Task: estimate the PBEsol result for ZrSiC<sub>2</sub> in P6<sub>3</sub>mc, hexagonal (remark: without LO-TO splitting).
Answer: highest-frequency Γ mode without LO–TO splitting 799 cm^-1

Q: What does r²SCAN+D3(BJ) give for 3R-MoSSe in R3m, rhombohedral?
A: The mean atomic volume is 19.0 Å³ per atom.

In experiments on unstrained HfO2 (P21/c), the band gap is 5.9 eV.
Task: estimate the HSE06+D3(BJ) result for monoclinic hafnium oxide in P2<sub>1</sub>/c, monoclinic (+0.8% uniaxial strain along [010]).
Answer: calculated band gap 5.64 eV

Q: What does HSE06 give for SiC<sub>7</sub> in P-43m, cubic (+0.8% biaxial strain in the (001) plane)?
A: The calculated minimum direct band gap is 3.798 eV.

Task: estimate the PBE result for La<sub>2</sub>NAs in P3m1, trigonal.
Answer: calculated band gap 0.86 eV

Task: estimate the PBE+D3 result for In<sub>2</sub>PAs in F-43m, cubic (remark: doubtful: it includes the strain energy of another functional's geometry).
Answer: ΔE<sub>f</sub> -0.22 eV atom⁻¹

Q: What does PBEsol give for K<sub>6</sub>MnSe<sub>4</sub> in P6<sub>3</sub>mc, hexagonal (no spin)?
A: The energy referenced to the solution from a ferromagnetic initial guess is 2589 meV per Mn atom.

Q: What does PET-OMat-S (machine-learned potential) give for MoCoNiSi6 in Imm2?
A: The mean atomic volume is 14.0 Å³ per atom.